Calculated properties

rock-salt TiN (space group Fm$\bar{3}$m), +0.8% uniaxial strain along [111]
functional: PET-OMAD-S (machine-learned potential)
volume: 9 Å³ per atom
lab value: unstrained TiN (Fm-3m): volume = 9.51 Å³/atom (diffraction)

Sr$_{3}$SiSe (space group P3m1)
functional: DFT (PBEsol)
volume: 33 Å³ per atom

Al-W compound AlW (space group Cmm2)
functional: MACE-MPA-0 (machine-learned potential)
volume: 15 Å³ per atom

indium scandium sulfide InScS$_{3}$ (space group P6$_{3}$/mmc)
functional: MACE-MPA-0 (machine-learned potential)
volume: 23 Å³ per atom

lithium germanide LiGe (space group Immm)
functional: AM05
volume: 20 Å³ per atom
lab value: LiGe (I41/a): volume = 17.23 Å³/atom (293 K, diffraction)

In3Ge (space group Fm-3m)
functional: MACE-MPA-0 (machine-learned potential)
volume: 25 Å³ per atom

L10 NiCu (space group P4/mmm)
functional: PW91
volume: 11 Å³ per atom

Zr-Ni-Cu compound ZrNiCu (space group P$\bar{6}$2m), -1.5% uniaxial strain along [1-100]
functional: DFT (PBE)
volume: 15 Å³ per atom

tantalum titanium silicide TaTi$_{3}$Si$_{4}$ (space group Pmmm), +1.2% biaxial strain in the (100) plane
functional: MACE-MPA-0 (machine-learned potential)
volume: 15 Å³ per atom

In2PSb (space group R3m), -0.8% biaxial strain in the (11-20) plane
functional: DFT (PBEsol)
volume: 30 Å³ per atom

Nb-W-Co compound NbWCo$_{6}$ (space group P$\bar{6}$m2)
functional: DFT (PBE)
volume: 12 Å³ per atom

L12 Pt$_{3}$Ni, +1% biaxial strain in the (001) plane
functional: DFT (PBE)
volume: 15 Å³ per atom

Ti-W-Ru-Ag compound TiWRuAg (space group P4mm)
functional: DFT (PBE)
volume: 16 Å³ per atom

VCu4In (space group P63mc)
functional: DFT (PBE)
volume: 14 Å³ per atom

η-AuSn4 (space group Ccce)
functional: DFT (r2SCAN)
volume: 25 Å³ per atom
lab value: AuSn4 (Aea2): volume = 24.84 Å³/atom (diffraction)

ScAlO3 (space group I4/mcm), at 8 GPa
functional: WC
volume: 9 Å³ per atom
lab value: ScAlO3 (Pnma) at ambient pressure: volume = 9.30 Å³/atom (283 K, diffraction)